Calculated properties

formula & symmetry & system & lab value & theory & remark & CBM depth below vacuum [eV] \\
\hline
BaNa$_2$S$_2$ & P-3m1 & (11-20) surface plane, d$_{slab}$ = 9.1 Å & - & r²SCAN & - & 1.53 \\
Cu2AsBr (11-20) surface & P3m1, No. 156 & thickness t = 5.3 Å & - & GGA-PBEsol & - & 4.50 \\
ordered Si$_{0.5}$Ge$_{0.5}$ & R-3m & (11-20) surface plane, 3.9 Å film with H-terminated surfaces & - & GGA-PBE & - & 2.76 \\
beta-Ga2O3 & C2/m & (110) surface, 9.0 Å film & Ga2O3 (C2/m): electron affinity = 4 eV & GGA-PBE & doubtful: the cells may differ in a second way, such as a distortion that only some of them made, so their differences needn't come from the stated change & 4.99 \\
ordered SnS$_{0.5}$Se$_{0.5}$ & - & 2D form & - & DFT-LDA & doubtful & 3.63 \\
SrSnN$_2$ & P4/nmm & (100) surface plane, d$_{slab}$ = 8.0 Å & - & GGA-PBEsol & - & 3.60 \\
AlBN$_2$ & - & thin film exposing the (010) face, thickness ≈ 10 Å, indices referred to the ordered cell & - & HSE & - & 2.78 \\
CaI$_2$ & Pnnm & (001) surface plane, d$_{slab}$ = 9.1 Å & - & GGA-PBEsol & - & 2.42 \\
BiSeI & Pnma & (010) surface plane, d$_{slab}$ = 4.2 Å & BiSeI (Pnma): electron affinity = 4.1 eV (film, UPS ionisation energy minus the measured optical gap) & r²SCAN & - & 3.96 \\
wurtzite InN & P6$_3$mc & (11-20) surface plane, d$_{slab}$ = 3.5 Å & InN (P63mc): electron affinity = 5.8 eV (approximate) & GGA-PBE & - & 4.34 \\
alpha-quartz SiO$_2$ & - & (0001) surface plane, d$_{slab}$ = 5.5 Å & SiO2 (amorphous): electron affinity = 0.9 eV (298 K) & GGA-PBEsol & - & 4.83 \\
ordered CdSe$_{0.5}$Te$_{0.5}$ & P3m1 & (11-20) surface plane, d$_{slab}$ = 9.1 Å & - & HSEsol & - & 3.99 \\